First-principles data

BaLaPd2Sb2 [P-3m1]
functional: MACE-MPA-0 (machine-learned potential)
volume: 27.8 Å³ per atom

CsSrTeF [P4/nmm, No. 129]
functional: SCAN0
volume: 31.4 Å³ per atom

La$_{2}$HFCl$_{4}$ [C2/m, No. 12]
functional: HSE06+D3
volume: 23.9 Å³ per atom

Ca$_{3}$PdAl$_{3}$Ge$_{2}$ (calcium palladium aluminum germanide) [P$\bar{6}$2m, No. 189]
functional: PET-OMAD-S (machine-learned potential)
volume: 19.9 Å³ per atom

Ga$_{2}$Al$_{3}$O$_{8}$ (gallium aluminum oxide) [C2/m, No. 12]
functional: MACE-MPA-0 (machine-learned potential)
volume: 10.1 Å³ per atom

Zr$_{6}$Ga$_{2}$P (zirconium gallium phosphide) [P$\bar{6}$2m, No. 189]
functional: DFT (PBEsol)
volume: 19.4 Å³ per atom

Bi$_{2}$Te$_{2}$S [C2/m, No. 12]
functional: HSE06+D3
volume: 31.5 Å³ per atom
expt.: Bi2Te2S (R-3m): volume 32.29 Å³/atom (diffraction)

ZrTi3Au4In8 [I4/mmm]
functional: DFT (PBEsol)
volume: 19.0 Å³ per atom

AgCoTe$_{2}$ (silver cobalt telluride) [R$\bar{3}$m, No. 166]
functional: MACE-MPA-0 (machine-learned potential)
volume: 24.6 Å³ per atom

CsAlH2 [Cmcm]
functional: DFT (r2SCAN)
volume: 23.9 Å³ per atom

Zn$_{4}$AlIn$_{3}$N$_{4}$O$_{4}$ [P1, No. 1]
functional: MACE-MPA-0 (machine-learned potential)
volume: 13.5 Å³ per atom

scheelite-type YVO$_{4}$
functional: vdW-DF3-opt2
volume: 11.8 Å³ per atom
expt.: YVO4 (I41/amd): volume 13.28 Å³/atom (diffraction)

CaMgGe [P4/nmm]
functional: hybrid DFT (HSE06)
volume: 23.8 Å³ per atom

GaS (gallium sulfide) [Cm, No. 8]
functional: HSE06+D3(BJ)
volume: 20.8 Å³ per atom
expt.: GaS (P63/mmc): volume 21.57 Å³/atom (diffraction)

Zr6AlGa2N3 [C2/m]
functional: PET-OMat-S (machine-learned potential)
volume: 16.3 Å³ per atom

TaTi$_{3}$Cu$_{3}$ intermetallic [P6mm, No. 183]
functional: DFT (r2SCAN)
volume: 14.7 Å³ per atom

K4Si2As3P [Cm]
functional: PBEsol+D3(BJ)
volume: 26.7 Å³ per atom

Sc$_{2}$RuAl$_{3}$ intermetallic [P6$_{3}$/mmc, No. 194]
functional: DFT (PBEsol)
volume: 16.9 Å³ per atom

Hg$_{3}$ZnSe$_{4}$ (mercury zinc selenide) [I$\bar{4}$2m, No. 121]
functional: PET-MAD-S 1.6 (machine-learned potential)
volume: 27.8 Å³ per atom

Zr$_{2}$Ru$_{3}$NiSi$_{2}$Ge [Amm2, No. 38]
functional: hybrid DFT (HSE06)
volume: 14.9 Å³ per atom

PdPb$_{4}$ intermetallic [Ccce, No. 68]
functional: PET-OMAD-S (machine-learned potential)
volume: 27.1 Å³ per atom

HfTiNi$_{2}$Si$_{2}$ (hafnium titanium nickel silicide) [Cm, No. 8]
functional: hybrid DFT (HSE06)
volume: 14.9 Å³ per atom

RuAl6Si2 [P-62m]
functional: DFT (PBEsol)
volume: 15.7 Å³ per atom

HgMg$_{2}$CdTe$_{4}$ (mercury magnesium cadmium telluride) [Cm, No. 8]
functional: PET-OMat-S (machine-learned potential)
volume: 35.5 Å³ per atom

RbMgSbBr$_{6}$ [P312, No. 149]
functional: DFT (r2SCAN)
volume: 37.2 Å³ per atom

SnGeSSe$_{3}$ [Cm, No. 8]
functional: r2SCAN+D3(BJ)
volume: 23.8 Å³ per atom

Mn$_{2}$CoNi$_{12}$ intermetallic [C2/m, No. 12]
functional: vdW-DF2
volume: 12.0 Å³ per atom

BaSrIn$_{4}$O$_{8}$ (barium strontium indium oxide) [Pm, No. 6]
functional: rSCAN
volume: 15.3 Å³ per atom

Zr$_{7}$TiSi$_{4}$ (zirconium titanium silicide) [Amm2, No. 38]
functional: DFT (r2SCAN)
volume: 18.9 Å³ per atom

TlHgInCl6 [P312]
functional: SOGGA11
remark: doubtful: it relaxed to a cell whose proportions differ from the given one's by over 8%
volume: 39.8 Å³ per atom

RbKN6 [I422]
functional: DFT (LDA)
volume: 15.7 Å³ per atom

Co$_{3}$Zn intermetallic [P4/mmm, No. 123]
functional: PET-OMat-S (machine-learned potential)
volume: 11.5 Å³ per atom